VASP (PBEsol) predicts that CuGaO₂ grown in a hydrogen ambient (10^−2 bar, 1100 °C, anion share 1, Cu share 0.5) with Mg at a doping level of 10^15.8 cm⁻³ and given a post-growth anneal at 775 °C (remark: hydrogen from H2 or its compound with the anion, whichever gives it the lower chemical potential) has a log₁₀(p/cm⁻³) of 20.86 and a common logarithm of the compensating charge per cubic centimetre of 19.14.

Our DFT code (PBEsol) predicts that Si: the Si(001) surface with 1 C, 1 O and 2 H added, and 1 Si removed, structure 1c7355 has an energy relative to the initial configuration of -3.98 eV.

r2SCAN+rVV10 gives monoclinic W₂BaS₇ in C2 a calculated direct band gap of 1.80 eV.

r²SCAN gives rock-salt europium(II) oxide a V/N of 16.1 Å³/atom. As measured, it has a volume of 17.01 Å³/atom (diffraction).

Our DFT code (PBEsol) gives InP: the InP(110) surface with 2 O and 2 H added, and 3 In removed, structure 6429f4 an energy relative to the initial configuration of 0.10 eV.

r²SCAN predicts that cubic PdRu₃Gd₄ in Im3̄m has a magnetic moment of 3.54 μB/atom.

PET-MAD, by classical dynamics predicts that trigonal Ba₂ClF₃ in P3̄m1 (element: F, temperature: 800, vacancies: 0) has a F diffusion activation energy Ea (defect-free crystal, universal MLIP MD) of 0.73 eV.

r2SCAN+rVV10 gives a (0001)-oriented trigonal HfTlTeSe surface in P3m1 a γ_surf of 0.29 J m-2.

r²SCAN gives cubic RuGd₄P₃ in Pm3̄m a V/N of 23.3 Å³/atom.

r²SCAN gives orthorhombic potassium metavanadate (KVO₃) in Pbcm a theoretical density of 2.93 g cm⁻³, an energy relative to the most stable decomposition products of -19 meV/atom and an atomization energy per atom of 5.34 eV/atom. Experiment gives it a density of 2.9 g/cm³ (orthorhombic, directly measured).

r²SCAN predicts that Heusler Ni2MnSb in Fm-3m has a magnetic moment of 1.08 μB/atom. When it is measured, the saturation moment per atom is 0.925 μB (low-temperature magnetization).

the study of adsorption in HSE06+D4 (starting from r2SCAN+rVV10's structures) predicts that a (001)-oriented tetragonal Ga₅CuSe₈ surface in P4̄2m has a ΔE_ads(CO) at the HSE06-D4 level of -0.68 eV.

r²SCAN predicts that a (001)-oriented tetragonal Pd₅Li₈H₆ surface in I4/mmm has a γ_surf of 0.32 J m-2.

GGA-PBE gives tetragonal Ru₄BaCsP₄ in P4/mmm a formation enthalpy of -0.81 eV/atom.

PBE hop and exchange barriers with kinetic Monte Carlo predicts that Rh on Rh(100), at 620 K and 0.5 ML/s has a share of atoms swapped into the seed layer of 0.0 %.

r2SCAN+rVV10 predicts that monoclinic SnPtAc in P2₁/c has a V/N of 27.1 Å³/atom.